Measurements on unstrained Ni3S2 (R32) find a highest zone-centre phonon of 351 cm⁻¹ (Raman). We ran MACE-MPA-0 (machine-learned potential) on rhombohedral Ni3S2 ((0001) plane strained biaxially by -3%) (remark: without LO-TO splitting) and found that its maximum zone-center phonon frequency (no LO-TO splitting) is 327 cm^-1.